DFT results

1. SrAc2HfO6 (P21/c): r2SCAN heat of formation -3.60 eV/atom
2. Al₂SiO₄F₂ (P2₁/m): PBE crystallographic density D_x 3.32 g/cm³, energy relative to competing phases 35 meV atom⁻¹, crystal binding energy relative to isolated atoms 5.98 eV/atom; vs experimental value: Al2SiO4F2 (topaz, Pnma): density = 3.56 g/cm³ (white variety)
3. Cs2NaBiI6 (Fm-3m): HSE06 theoretical minimum direct energy gap 3.29 eV
4. NaAgF4 (C2/m): r2SCAN atomic volume 14.5 A^3/atom; vs experimental value: NaAgF4 (I4/mcm): volume = 13.50 Å³/atom (diffraction)
5. HfNiOs₂ (P4/mmm): r2SCAN crystallographic density D_x 17.61 g/cm³, energy relative to competing phases 222 meV atom⁻¹, crystal binding energy relative to isolated atoms 7.02 eV/atom, D(E_F) 0.88 per eV per atom
6. EuAsO4 (I41/amd): the Hubbard-I limit (on PBEsol, with multiplets scaled to measurement) valence-band-to-4f charge-transfer energy 3.58 eV, mean lanthanide oxidation state in the Hubbard-I limit 3
7. scheelite-type lutetium orthovanadate (I4₁/a): PBE atomic volume 11.7 A^3/atom; vs experimental value: LuVO4 (I41/amd): volume = 12.80 Å³/atom (298 K, diffraction)
8. ZnWN₂ (P6₃/mmc): r2SCAN crystallographic density D_x 11.71 g/cm³, crystal binding energy relative to isolated atoms 5.17 eV/atom